Simulation summary

r2SCAN+rVV10 run on SnSrBrF3 (P4/nmm, no. 129) finished: magnetization M = 0.00 μB per atom
r2SCAN+rVV10 run on Mg2CuI2Br3 (P2_1/m, no. 11) (remark: or more) finished: hole effective mass in the heaviest direction = 50 m₀
DD-RSH-CAM with spin-orbit coupling run on BiSrRb (P4/nmm, no. 129) finished: calculated band gap = 1.27 eV
r2SCAN run on strontium selenite (Pnma, no. 62) finished: magnetization M = 0.00 μB per atom
r2SCAN run on Sr2Bi2CuO6 (I4/mmm) finished: magnetization M = 0.00 μB per atom
r2SCAN+rVV10 run on SnBaLi2Se4 (I-42m, no. 121) finished: volume = 26.9 Å^3/atom
r2SCAN run on Tl4TbNa3 (Im-3m, no. 229) finished: mass density = 8.27 g cm⁻³, energy above the lowest-energy combination of other phases = -6 meV per atom, D(EF) = 0.45 per eV per atom
r2SCAN run on BaLa2PtO5 (P4/mbm) finished: mass density = 8.08 g cm⁻³, energy above the lowest-energy combination of other phases = -41 meV per atom, cohesive energy Ec = 6.21 eV atom⁻¹
r2SCAN+D4 run on H5IO3 (P2_1, no. 4) finished: ΔEf = -0.88 eV atom⁻¹
r2SCAN run on lanthanum aluminum germanide (I4_1md, no. 109) finished: volume = 23.6 Å^3/atom; vs lab value: volume 23.23 Å³/atom (diffraction)
r2SCAN run on Ba2YPO6 (Fm-3m) finished: ion-clamped dielectric constant = 4.14
PBEsol run on GaInMg5 (P4/mmm, no. 123) finished: shear modulus μ = 24 GPa, Young's modulus of elasticity = 60 GPa
a learned potential, which relaxed it where DFT didn't run on HgIrBa2 (Fm-3m, no. 225) finished: volume after relaxation with a machine-learning potential only = 29.07 Å^3/atom, MLFF formation energy at the MLFF-optimized geometry = -0.185 eV atom⁻¹, energy above the hull after geometry optimization with a machine-learning force field alone = 191 meV per atom
r2SCAN+rVV10 run on La2(N2)(CN2) (R-3m) finished: calculated Kane energy at the minimum direct band gap = 0.06 eV
PBEsol, for one domain at 0 K run on lithium sulfate (I-42m, no. 121) finished: magnitude of d33 along [001] = 0.0 pC/N
HSE06 run on SnLaSbO6 (P312, no. 149) finished: calculated band gap = 5.12 eV
r2SCAN run on Na6BiTeF (Cmcm) finished: energy above the lowest-energy combination of other phases = 41 meV per atom
r2SCAN run on niobium oxide diiodide (C2, no. 5) finished: ion-clamped dielectric constant = 6.85
r2SCAN run on silver antimony selenide (Fd-3m, no. 227) finished: volume = 23.9 Å^3/atom
HSE06 run on CsAsO3 (Pma2, no. 28) finished: calculated smallest direct band-gap energy Eg,dir = 5.09 eV
HSE06 run on LiZnAs (P4/nmm) finished: calculated band gap = 1.44 eV; vs lab value: LiZnAs (F-43m): band gap 1.51 eV
r2SCAN run on GaCsSe2 (C2/c, no. 15) finished: ⟨m*⟩(heavier carrier)/⟨m*⟩(lighter carrier) = 2.59, mean effective mass m* of the heavier charge carrier = 2.13 m₀
PBEsol, for the best-conducting or the mean polarisation run on Pt2TiK3 (P-3m1, no. 164), wavelength: 633, thickness: 10 (remark: above a zero of ε1 at 0.87 eV that is too damped to count) finished: lowest plasmon energy for the electric field along the most conductive direction or averaged over directions = 6.79 eV
r2SCAN run on Al4Cu2CoFe2 (I4/mmm, no. 139) finished: maximum magnetic moment on an individual atom = 1.03 μB, magnetic polarization J = 0.00 T, absolute DOS spin polarization at EF = 0.0 %